the sodium gallium selenide NaGaSe<sub>2</sub> [I4/mcm] was studied in MACE-MPA-0 (machine-learned potential) (remark: without LO-TO splitting), where its highest optical phonon frequency at Γ equals 258 cm⁻¹.

intermetallic NbMo [Cmmm] (+3% biaxial strain in the (100) plane, other dimensions held) was studied in GGA-PBEsol (remark: without LO-TO splitting), where its highest optical phonon frequency at Γ equals 215 cm⁻¹.

ordered Sn<sub>0.2</sub>Ge<sub>0.7</sub>Si<sub>0.1</sub> [R3m] was studied in GGA-PBE (remark: without LO-TO splitting), where its highest optical phonon frequency at Γ equals 361 cm⁻¹.

Within r2SCAN+rVV10, TiSnS<sub>3</sub>Se [P3m1] (+2.4% biaxial strain in the (0001) plane) (remark: without LO-TO splitting) is found to have a highest optical phonon frequency at Γ of 353 cm⁻¹.

Measurements on AlN (F-43m) find a highest zone-centre phonon of 646 cm⁻¹ (film, infrared spectroscopic ellipsometry). Within LDA, aluminum nitride (AlN) (+0.8% uniaxial strain along [0001]) (remark: without LO-TO splitting) is found to have a highest optical phonon frequency at Γ of 726 cm⁻¹.

PbTi2SnSe6 [P4/mmm] was studied in MACE-MPA-0 (machine-learned potential) (remark: without LO-TO splitting), where its highest optical phonon frequency at Γ equals 221 cm⁻¹.

Within SevenNet-0 (machine-learned potential), ordered Ba<sub>0.5</sub>Sr<sub>0.5</sub>RuO<sub>3</sub> [Imm2] (remark: without LO-TO splitting) is found to have a highest optical phonon frequency at Γ of 518 cm⁻¹.

Within RPBE, CdTiO<sub>2</sub>Se [P4/mmm] (remark: without LO-TO splitting) is found to have a highest optical phonon frequency at Γ of 395 cm⁻¹.

K4NaCl5 [I4/m] (at 4 GPa) was studied in GGA-PBE (remark: without LO-TO splitting), where its highest optical phonon frequency at Γ equals 214 cm⁻¹.

Experiment gives unstrained MgF2 (rutile, P42/mnm) a highest zone-centre phonon of 511.2 cm⁻¹ (single crystal, 300 K, Raman spectroscopy). rutile MgF2 [P42/mnm] (-2.4% biaxial strain in the (001) plane) was studied in PET-OMAD-S+D3(BJ) (machine-learned potential) (remark: without LO-TO splitting), where its highest optical phonon frequency at Γ equals 547 cm⁻¹.

Within revPBE+D3, the strontium calcium oxide Sr<sub>2</sub>CaO<sub>3</sub> [P-3m1] (remark: without LO-TO splitting) is found to have a highest optical phonon frequency at Γ of 471 cm⁻¹.

Within PET-OMat-S (machine-learned potential), PbNbCSn [P3m1] (remark: without LO-TO splitting) is found to have a highest optical phonon frequency at Γ of 626 cm⁻¹.